Computed values

Experimentally, YRbS2 (R-3m) has a band gap of 4.04 eV (doped, band edge in photoluminescence excitation). YRbS2 (R-3m, No. 166) was studied in HSE06, where its calculated direct band gap equals 4.00 eV and its calculated electronic band gap Eg with SOC included equals 3.23 eV.